Computed values

DFT-HSE06 run on Al2Ga4SbPAs4 (Cm) finished: calculated density = 4.633 g/cm³, nearest-neighbor distance averaged over all atoms = 2.440 angstrom, a-axis length = 7.010 angstrom, lattice constant b = 12.14 angstrom, cell parameter along the c axis = 7.008 angstrom, β angle of the conventional unit cell = 109.4 degrees
DFT-r2SCAN run on Ag4InSn2Sb (I4/mmm) finished: calculated density = 7.954 g/cm³, nearest-neighbor distance averaged over all atoms = 2.848 angstrom, a-axis length = 5.743 angstrom, cell parameter along the c axis = 11.46 angstrom, mean distance d_avg of the 6 nearest atoms from the Ag site = 2.870 angstrom
r²SCAN+rVV10 run on VOCl2 (C2/m) finished: calculated density = 3.155 g/cm³, nearest-neighbor distance averaged over all atoms = 2.088 angstrom, a-axis length = 12.22 angstrom, lattice constant b = 3.580 angstrom, cell parameter along the c axis = 3.457 angstrom, β angle of the conventional unit cell = 106.4 degrees [lab value: VOCl2 (orthorhombic, Immm): density 2.99 g/cm³ (X-ray density)]
DFT-PBEsol run on CaScPd2As2 (P-3m1) finished: calculated density = 6.666 g/cm³, nearest-neighbor distance averaged over all atoms = 2.663 angstrom, a-axis length = 4.325 angstrom, cell parameter along the c axis = 6.885 angstrom, mean distance d_avg of the 12 nearest atoms from the Sc site = 2.881 angstrom
r²SCAN+D3(BJ) run on C17H15AsO4 (P1) finished: calculated density = 1.702 g/cm³, nearest-neighbor distance averaged over all atoms = 1.155 angstrom, a-axis length = 5.504 angstrom, lattice constant b = 7.763 angstrom, cell parameter along the c axis = 8.478 angstrom, mean distance d_avg of the 2 nearest atoms from the As site = 1.628 angstrom
DFT-r2SCAN run on Sr3Ag2Zn2As4 (P-3m1) finished: calculated density = 5.707 g/cm³, nearest-neighbor distance averaged over all atoms = 2.739 angstrom, a-axis length = 4.426 angstrom, cell parameter along the c axis = 15.59 angstrom, average distance from the As site to its first coordination shell = 2.593 angstrom
DFT-PBEsol run on double perovskite Ba2MoNiO6 (Fm-3m) (remark: not the ground state) finished: calculated density = 6.873 g/cm³, nearest-neighbor distance averaged over all atoms = 2.118 angstrom, a-axis length = 7.977 angstrom, mean distance d_avg of the 6 nearest atoms from the Mo site = 1.926 angstrom [lab value: a = 8.049 Å (diffraction)]
DFT-r2SCAN run on CoMo2Si2 (C2/m) finished: calculated density = 7.750 g/cm³, nearest-neighbor distance averaged over all atoms = 2.308 angstrom, a-axis length = 9.692 angstrom, lattice constant b = 3.518 angstrom, cell parameter along the c axis = 8.915 angstrom, β angle of the conventional unit cell = 120.0 degrees
DFT-HSE06 run on MnZnF4 (P1) (remark: not the ground state) finished: calculated density = 4.413 g/cm³, nearest-neighbor distance averaged over all atoms = 2.038 angstrom, a-axis length = 7.114 angstrom, lattice constant b = 7.205 angstrom, cell parameter along the c axis = 7.532 angstrom
DFT-r2SCAN run on MnCo2Al (P4/mmm) finished: calculated density = 7.290 g/cm³, nearest-neighbor distance averaged over all atoms = 2.443 angstrom, a-axis length = 5.672 angstrom, cell parameter along the c axis = 5.658 angstrom
DFT-r2SCAN run on CsRhSe2 (R-3m) finished: calculated density = 6.380 g/cm³, nearest-neighbor distance averaged over all atoms = 2.789 angstrom, a-axis length = 3.917 angstrom, cell parameter along the c axis = 23.14 angstrom, mean distance d_avg of the 6 nearest atoms from the Cs site = 3.505 angstrom
DFT-r2SCAN run on La2NiCd4Ge2 (I4/mmm) finished: calculated density = 7.351 g/cm³, nearest-neighbor distance averaged over all atoms = 2.850 angstrom, a-axis length = 4.400 angstrom, cell parameter along the c axis = 21.73 angstrom, mean distance d_avg of the 11 nearest atoms from the Cd site = 3.055 angstrom
DFT-HSE06 run on AgZnNbO4 (I-4) finished: calculated density = 4.627 g/cm³, nearest-neighbor distance averaged over all atoms = 1.938 angstrom, a-axis length = 5.224 angstrom, cell parameter along the c axis = 8.684 angstrom, mean distance d_avg of the 4 nearest atoms from the Nb site = 1.842 angstrom
DFT-r2SCAN run on LaBiAl2O6 (P4/mmm) finished: calculated density = 7.711 g/cm³, nearest-neighbor distance averaged over all atoms = 2.038 angstrom, a-axis length = 3.772 angstrom, cell parameter along the c axis = 7.535 angstrom, mean distance d_avg of the 12 nearest atoms from the Bi site = 2.664 angstrom
rVV10 run on C22H15Br2O6P (P1) finished: calculated density = 1.799 g/cm³, nearest-neighbor distance averaged over all atoms = 1.209 angstrom, a-axis length = 7.895 angstrom, lattice constant b = 8.303 angstrom, cell parameter along the c axis = 9.481 angstrom, average distance from the Br site to its first coordination shell = 1.963 angstrom
DFT-r2SCAN run on HfMn2Ni9 (I4/mmm), ordering with I4/mmm symmetry, 56% of pairs unlike finished: calculated density = 9.657 g/cm³, nearest-neighbor distance averaged over all atoms = 2.505 angstrom, a-axis length = 5.103 angstrom, cell parameter along the c axis = 21.57 angstrom